compound; symmetry; system; measured; method; result
MgCd₅Se₃Te₃; P3m1; -; -; r2SCAN+SOC; calculated band gap E_g 0.60 eV
TaMoSe₄; -; sheet, both in-plane lattice constants changed by +2.4%; -; GGA-PBEsol; "average nearest-neighbor distance 2.556 angstrom; separation of the outermost nuclei along the surface normal 3.288 angstrom; minimum first-shell coordination distance d_min of Ta 2.578 angstrom; longest Ta bond length in the first coordination shell 2.592 angstrom"
ordered Zr₀.₅Ti₀.₅N; P6̄m2; initial symmetry P6̄m2; -; r²SCAN; formation enthalpy -1.84 eV atom⁻¹
ThGe₂; I4₁/amd; -2.25% equibiaxial strain in (001), other strain components zero; -; r²SCAN; calculated band gap E_g 0.00 eV
rutile-type BeF2; P42/mnm; -; BeF2 (amorphous, glass): refractive index 1.27 (at 589 nm); GGA-PBEsol; "one-third of the trace of the high-frequency dielectric tensor 2.300; long-wavelength index of refraction (isotropic average) 1.517; linear birefringence (e-ray index minus o-ray index) 0.013"
Zn₃PBi; Pmm2; (001) plane strained biaxially by +0.8%; -; GGA-PBE; volume 22.9 A^3/atom
Fe4Pd; I4/mmm; -; -; GGA-PBEsol; "density of states within about 0.2 eV of the Fermi energy 0.972 states/eV per atom; spin polarisation near the Fermi level -63.01 %; maximum site-projected spin moment 2.879 μ_B"
olivine MgMnGeO₄; -; -; -; PBE+U; maximum site-projected spin moment 4.640 μ_B
InCu₇O₄; C2/m; -; -; PBE+D3(BJ); calculated minimum direct band gap 0.445 eV
LiMnPO₄; Pnma; (001) plane strained biaxially by +1.2%; unstrained LiMnPO4 (olivine, Pnma): ordered moment 5.2 μB (for Mn, neutron diffraction); GGA-PBE; "hole eff. mass (directional harmonic avg.) 3.051 m0; maximum site-projected spin moment 4.531 μ_B; ΔE vs. the undeformed cell 1.446 meV/atom; average in-plane stress (σ_xx + σ_yy)/2 (tensile > 0) 2.113 GPa"
ScGaN2; P3m1; -; -; MACE-MPA-0 (machine-learned potential); "polycrystalline shear modulus in the Voigt-Reuss-Hill approximation 42.81 GPa; Young's modulus (Voigt–Reuss–Hill average) 113.1 GPa; elastic modulus C11 170.4 GPa; elastic modulus C12 71.97 GPa; elastic modulus C13 72.98 GPa; elastic modulus C33 170.3 GPa"
InGa₃As₂Sb₂; Pm; (001) plane strained biaxially by -3%; -; PET-OMat-S (machine-learned potential); "ΔE vs. the undeformed cell 16.57 meV/atom; average in-plane stress (σ_xx + σ_yy)/2 (tensile > 0) -3.182 GPa"
Zn₅Hg₂SeTe₆; Imm2; -; -; r²SCAN; "density 6.343 g/cm^3; average nearest-neighbor distance 2.623 angstrom; a 4.358 angstrom; b 30.63 angstrom; lattice constant c 6.168 angstrom; avg. NN distance at the Zn site (4 neighbors) 2.624 angstrom"
Ba₂Mn₃As₄; I222; -; -; GGA-PBE; formation enthalpy -0.62 eV atom⁻¹
beta′-AgZn; Pm3̄m; [111] axis strained uniaxially by -0.5%; unstrained AgZn (Pm-3m): volume 15.72 Å³/atom (diffraction); GGA-PBE; volume 16.1 A^3/atom
OsSe₂; Pa3̄; -3.6% equibiaxial strain in (001), other strain components zero; -; GGA-PBEsol; "average nearest-neighbor distance 2.399 angstrom; minimum first-shell coordination distance d_min of Os 2.399 angstrom; longest Os bond length in the first coordination shell 2.431 angstrom"